Simulation summary

| Compound | Symmetry | System | Functional | Remark | Result | observed |
|---|---|---|---|---|---|---|
| YScSi2O7 | C2 | -0.75% biaxial strain in the (001) plane | GGA-PBE | - | average volume per atom 12.4 Å³/atom | - |
| GaAl3N4 | Pm | +1% biaxial strain in the (010) plane | r²SCAN | - | average volume per atom 10.8 Å³/atom | - |
| SnPbZrNbO6 | Imm2 | -1.5% uniaxial strain along [100] | optB88-vdW | - | calculated band gap E_g 0.00 eV | - |
| wurtzite Si0.5Ge0.5 | - | +1% (0001) biaxial strain | LDA | without LO-TO splitting | maximum zone-center phonon frequency (no LO-TO splitting) 405 cm-1 | Si0.5Ge0.5 (diamond-type random alloy, Fd-3m): highest zone-centre phonon 490 cm⁻¹ (film, 300 K, Raman scattering) |
| rhombohedral FeBiLaScO6 | R3 | -1.5% strain applied along the [0001] axis | r²SCAN | not the ground state | average lateral strain 0.290 % | - |
| orthorhombic CrV2Zn2O8 | Cmce | - | PBE+U | - | maximum local spin moment 3.060 Bohr magnetons | - |
| tetragonal PTO | P4mm | +1.6% (110) biaxial strain | GGA-PBEsol | - | average volume per atom 13.0 Å³/atom | unstrained PbTiO3 (P4mm): volume 12.63 Å³/atom (diffraction) |
| monoclinic ZnSn7O8 | Cm | under uniaxial strain of +2% in the [100] direction, other dimensions fixed | rev-vdW-DF2 | - | reciprocal of the direction-averaged inverse hole effective mass 2.379 m_e; E_strained − E_unstrained 0.526 meV atom⁻¹; tension-positive uniaxial stress 0.782 GPa | - |